Computed values

Ca2InO(OH)3 (P-3m1) by r2SCAN meta-GGA -> volumetric mass density 3.48 g/cm3, atomization energy per atom 4.43 eV per atom
AlCr2Te4(111) surface (Fd-3m, cubic) by r2SCAN meta-GGA -> E_vac − E_F 4.5 eV
sodium disilicate (P2_1, monoclinic) by HSE06, on the structure from r2SCAN, of the electrons alone, at long wavelengths -> refractive index n (HSE06) 1.500, HSE06 birefringence 0.014 [lab value: Na2Si2O5 (orthorhombic, Pbcn): refractive index 1.51 (at 589 nm, higher of two listed indices)]
ZnGa2GeN4 (I-42m, tetragonal) by HSE06 hybrid DFT -> calculated band gap 3.0 eV [lab value: ZnGa2GeN4 (alloy, P63mc): band gap 3.02 eV]
Nd2BiO2 (Cmce, orthorhombic) by r2SCAN+rVV10 -> shear modulus G 36 GPa, elastic modulus (E) 91 GPa
hafnium disulfide (P6_3/mmc, hexagonal) by HSE06+D3 -> calculated band gap 0.5 eV [lab value: HfS2 (phase not stated): band gap 1.96 eV (single crystal, 298 K, indirect, E perpendicular to c, optical transmission)]
BaZn2As2 (P-3m1, trigonal) by r2SCAN meta-GGA -> average volume per atom 24 Å3/atom [lab value: BaZn2As2 (Pnma): volume 23.19 Å³/atom (diffraction)]
Sc4SiS2 (Cmcm) by r2SCAN meta-GGA -> formation energy per atom -1.5 eV per atom
NbGaSi (I4_1/amd, tetragonal) by r2SCAN+D4 -> shear modulus G 118 GPa, elastic modulus (E) 285 GPa
In7Si2O8(311) surface (Fm-3m, cubic) by DFT (PBEsol) (remark: perhaps lowered by a distortion) -> specific surface energy 0.3 J/m2
Mg4Pd4GeSb3 (P-43m, cubic) by r2SCAN+rVV10 -> minimum plasma energy over polarizations 4.87 eV, E_p,mid/E_p,max of the three principal plasma energies 1, integrated solar absorptance A_sol of an optically flat surface 30 %, visible light transmittance of a film 10 nm thick 84 %, LSPR quality factor −ε′/ε″ (λ = 633 nm) 3.33, 633 nm reflectivity 82 %
In4SnTe4 (I-4, tetragonal), temperature: 300 by r2SCAN+rVV10 -> κ_L along c at 300 K (r2SCAN-BTE) 2.32 W/(m·K)